Ag3CuAl2 in P3m1 by r2SCAN+SOC -> volume 16 Å³ per atom
infinite-layer CaFeO2 in P4/mmm by OFR2 -> volume 11 Å³ per atom [measured: volume = 12.69 Å³/atom (diffraction)]
In6Bi2SbTe2Se in Cm by PET-MAD-S 1.6 (machine-learned potential) -> volume 29 Å³ per atom
vacancy-ordered double perovskite K2RuBr6 by r2SCAN -> volume 31 Å³ per atom
SnGeC2 in Cmmm by BLYP -> volume 16 Å³ per atom
monoclinic ZrMo2O8 in C2/c, +2% uniaxial strain along [100] by PBEsol -> volume 13 Å³ per atom [measured: unstrained ZrMo2O8 (C2/c): volume = 13.00 Å³/atom (diffraction)]
Ga3Al2P4As in R3m by r2SCAN -> volume 21 Å³ per atom
InGaMgO4 in Imma by optB88-vdW+U -> volume 12 Å³ per atom
Cu2GaTlS4 in I-42m by PBEsol -> volume 20 Å³ per atom
Ca2Al3 in Immm by r2SCAN -> volume 25 Å³ per atom
IrPS in P213 by r2SCAN -> volume 15 Å³ per atom
CaPdAg in Imma by PET-OMat-S (machine-learned potential) -> volume 21 Å³ per atom
HfZr2S6 in P-31m by rVV10 -> volume 23 Å³ per atom
Cs2Rb6Te3Se in Fmm2 by HSE06 -> volume 52 Å³ per atom
Ba3Ti2O7 in Fmm2 by PBEsol -> volume 14 Å³ per atom
ZrNbCN in P21/m by OFR2 -> volume 12 Å³ per atom
BaIn2Se4 in I422 by r2SCAN -> volume 32 Å³ per atom
Cu4SSeTe2 in P3m1, +3% biaxial strain in the (10-10) plane by PBEsol -> volume 21 Å³ per atom
TaPt in Cmcm by PBEsol -> volume 16 Å³ per atom
InGaTe in P3m1, -2% uniaxial strain along [0001] by r2SCAN+SOC -> volume 27 Å³ per atom
Hf2S3Se in Pm, -2.25% biaxial strain in the (100) plane by r2SCAN+D3(BJ)-ATM -> volume 23 Å³ per atom
CaPtGeSi2 in Fmm2 by r2SCAN -> volume 18 Å³ per atom
NaGeSb in P63mc, +2% biaxial strain in the (0001) plane by HSE06 -> volume 29 Å³ per atom
V5Cr in Cmmm by r2SCAN+rVV10 -> volume 13 Å³ per atom